At the PBEsol level, neutral interstitial Ga (Ga_i) in monoclinic Ca-Zn-Ga compound Ca2ZnGa6 [C2/m] (36-atom supercell, elemental reference states) (remark: doubtful: two programs disagree under PBEsol) shows an E_form of 1.28 eV.
According to HSE06, the (100) surface of Ga5P4As [I-4m2] (7.8 Å film) has an ionization potential (IP) of 5.71 eV.
At the r2SCAN level, a neutral vacant Ga site (VGa) (next to 4 Sb) in tetragonal In2Ga3As3Sb2 [I-4m2] (simulation box of 30 atoms) shows an average nearest-neighbor outward relaxation at the defect site of -0.314 angstrom and a maximum host-atom displacement of 0.316 angstrom.
According to LDA, a (11-20)-oriented surface of rhombohedral Cd2Zn3S2Se3 [R3m] (8.0 Å thick layer) has an ionization potential (IP) of 6.01 eV.
According to HISS, the (10-10) surface of CuAuO2 [P63/mmc] (10.3 Å film) (remark: doubtful: this k-mesh is coarse for a metal) has an E_vac − EF of 6.59 eV.
According to HSE06, a neutral Cu vacancy (next to 2 Au, 3 Cu and 5 Sn) in AuCu5Sn4 [P1] (30-atom cell, from the pure elements) (remark: doubtful: it includes the strain energy of another functional's geometry) has an E_form of -0.34 eV.
At the HSE06 level, a (11-20)-oriented slab of SrNiSi2 (strontium nickel silicide) (~10 Å thick, indexed on the ordered crystal's axes, outermost Ni replaced by Ir) shows a D(E) averaged from about 0.2 eV below to about 0.2 eV above EF of 0.336 states/eV per atom.
At the rev-vdW-DF2 level, the (100) surface of Y4AsTe3 [I4/mmm] (12.0 Å film) shows a D(E) averaged from about 0.2 eV below to about 0.2 eV above EF of 0.548 states/eV per atom.
According to PBEsol, K2FeO6I [Fm-3m] (remark: not the ground state; doubtful: the moment doesn't fit the electron count, so bands are partly filled on this k-mesh) has a max. atomic spin moment ms of 3.778 μB.
According to HISS, orthorhombic MgVO3 (magnesium vanadium oxide) [Cmcm] has a computed energy of the lowest unoccupied state relative to the highest occupied state of 5.417 eV and a max. atomic spin moment ms of 0.782 μB.
According to RS-DDH, monoclinic BaN3Cl [P2_1/m] has a median optical transition energy of 10.98 eV.
According to r2SCAN, orthorhombic Hf2Zr2CN [Cmmm] has a unit-cell parameter a of 7.578 angstrom, a lattice constant b of 7.708 angstrom, a lattice parameter c of 3.331 angstrom, a crystal density of 9.650 g cm⁻³, an average nearest-neighbor distance of 2.260 angstrom and a separation of the closest pair of atoms of 2.240 angstrom.
According to LDA, a (11-20)-oriented surface of rhombohedral BiInF6 (bismuth indium fluoride) [R-3] (11.7 Å thick layer) has an electron affinity χ of 4.62 eV.
According to B3PW91, a neutral vacant Ni site (VNi) in orthorhombic NiMn2O4 (nickel manganese oxide) [Imma] (simulation box of 28 atoms) has a computed max. energy gap near EF of 1.359 eV, a computed energy of the lowest unoccupied state relative to the highest occupied state of 1.359 eV, a total magnetization of the cell of 0.000 μB and a max. atomic spin moment ms of 4.365 μB.
At the HSE06 level, trigonal CrFe3Sb4 (chromium iron antimonide) [P-3m1] (remark: doubtful: it includes the strain energy of another functional's geometry) shows an E_f of 0.22 eV/atom.
At the HISS level, orthorhombic Tl2Cu2GeTe4 [Fmm2] shows an effective mass of electrons of 0.31 m_e.
At the r2SCAN level, a neutral vacant In site (VIn) (site 4 of 4) in rhombohedral In4Ga2AlP7 (indium gallium aluminum phosphide) [R3m] (simulation box of 42 atoms) (remark: doubtful: the moment doesn't fit the electron count, so bands are partly filled on this k-mesh) shows a total magnetization of the cell of 1.694 μB and a max. atomic spin moment ms of 0.467 μB.
At the r2SCAN level, Na substituting for Ca (NaCa) in tetragonal Ca-Pt-Al compound CaPtAl [P4/nmm] (site fraction 1/8) shows a ΔE_sub of 1.08 eV.
According to PBEsol, a (100)-oriented surface of orthorhombic InGaPSb [Pmm2] (18.9 Å thick layer) has a γ_surf of 0.38 J/m^2.
According to r2SCAN, a neutral B interstitial defect (B_i) in orthorhombic Ti-Ni-Al compound Ti4NiAl7 [Immm] (simulation box of 36 atoms) has a maximum host-atom displacement of 0.181 angstrom.
At the PBEsol level, a (11-20)-oriented surface of rhombohedral Co-Cu-Al compound CoCu6Al [R-3m] (4.0 Å thick layer) shows an average nearest-neighbor distance of 2.425 angstrom, a height difference between the highest and lowest nuclei in the film of 2.298 angstrom and a separation of the closest pair of atoms of 2.368 angstrom.
At the r2SCAN level, a (110)-oriented surface of monoclinic Rh2CoSe6 (rhodium cobalt selenide) [C2/m] (7.2 Å thick layer) shows a D(E) averaged from about 0.2 eV below to about 0.2 eV above EF of 0.634 states/eV per atom.
According to HSE06, orthorhombic Al2BiSbO8 [Cmmm] has a computed min. direct gap of 2.104 eV.
According to r2SCAN, monoclinic Zr-Ti-Au compound ZrTiAu6 [C2/m] has a D(E) averaged from about 0.4 eV below to about 0.4 eV above EF of 0.594 states/eV per atom.
As measured, bulk HgI2 (P42/nmc) has a band gap of 2.13 eV. According to PBEsol+D3(BJ), a two-dimensional (2D) nanosheet of tetragonal HgI2 (mercury iodide) [I4_1/amd] (1L nanosheet) has a computed electronic band gap of 1.93 eV.
Experiment gives InP (F-43m) a band gap of 1.35 eV (cubic (-43m)). At the DSH level, zincblende InP [F-43m] shows a computed max. energy gap near EF of 1.441 eV and a computed energy of the lowest unoccupied state relative to the highest occupied state of 1.441 eV.
According to DD-RSH-CAM, Pb substituting for In (PbIn) in orthorhombic CaInCl3 (calcium indium chloride) [Cmcm] (site fraction 1/6) has a computed energy of the lowest unoccupied state relative to the highest occupied state of 2.340 eV, a total magnetization of the cell of 1 μB and a max. atomic spin moment ms of 0.291 μB.
At the HSE12s level, hexagonal Ta4C2SbAs [P-6m2] shows a computed electronic band gap of 0.00 eV.
At the TM level, Pt substituting for Ni (site 1 of 3) in Fe3Co4Ni5 [P2/m] (1 in 10) shows a D(E) averaged from about 0.4 eV below to about 0.4 eV above EF of 0.744 states/eV per atom, a DOS spin polarization near EF of -52.80 %, a total magnetization of the cell of 35.89 μB and a max. atomic spin moment ms of 2.829 μB.
At the r2SCAN level, Cu substituting for Si (CuSi) in orthorhombic HfPtSi (hafnium platinum silicide) [Pnma] (site fraction 1/8) shows a computed energy of the lowest unoccupied state relative to the highest occupied state of 0.000 eV.
According to r2SCAN, I substituting for Te in Ag2ZnSnS3Te [P1] (1 in 5) has a unit-cell parameter a of 5.696 angstrom, a lattice constant b of 5.690 angstrom, a lattice parameter c of 7.331 angstrom, an average distance from the dopant site to its 4 nearest neighbors of 2.978 angstrom and a lattice volume change on a per-atom basis of 0.890 %.
According to optPBE-vdW, neutral interstitial Sc (Sc_i) in rhombohedral Sc7NiCl12 (scandium nickel chloride) [R-3] (40-atom supercell, elemental reference states) (remark: doubtful: it includes the strain energy of another functional's geometry) has an E_form of 1.18 eV.